crystal, symmetry, system, expt., theory, remark, result
BaYTl2, P4/mmm, -, -, r2SCAN+rVV10, -, shear modulus 21 GPa; Young's modulus 54 GPa
orthorhombic barium disilicide, Pnma, -, volume = 29.03 Å³/atom (diffraction), HSE06, -, volume 29 Å³ per atom
BiIn3Te2, I4/mmm, Al interstitial defect, -, r2SCAN+rVV10, -, binding energy of one added Al atom -0.96 eV; voltage for one added Al atom -0.32 V; volume that one added Al atom takes up 31.1 Å³; change of the cell's net moment with one Al atom added 0.00 μB
CaMo2O4, Fd-3m, -, -, r2SCAN+U, -, net moment 0.0 μB per atom
B2 CoGa, -, -, -, PBEsol, -, density 9.33 g/cm³; energy above competing phases -13 meV/atom; states at Fermi level 0.61 per eV per atom
C54 titanium digermanide, Fddd, compare: mixture, -, PBEsol against the same mixture relaxed again, -, energy in PBEsol above the mixture of its competing phases -60 meV per atom
TaBe3, R-3m, (0001) slab, -, LDA, -, surface energy 3.0 J/m²
PdCu6, R-3m, (10-10) surface, -, r²SCAN, -, surface energy 1.7 J/m²
CaNiGe, Pnma, -, -, r²SCAN, -, energy of formation -0.5 eV per atom
chalcopyrite CaGeN2, -, -, -, r2SCAN+rVV10, -, density 4.50 g/cm³; energy above competing phases -141 meV/atom; cohesive energy 4.83 eV/atom
Hg3CdTe4, P-43m, O interstitial defect, -, r2SCAN+rVV10, for that concentration alone, binding energy of one added O atom 0.36 eV
BaHgSe2, Pmc21, -, band gap = 1.56 eV (optical diffuse reflectance spectroscopy), an optimally tuned hybrid with spin-orbit coupling, -, theoretical band gap 1.8 eV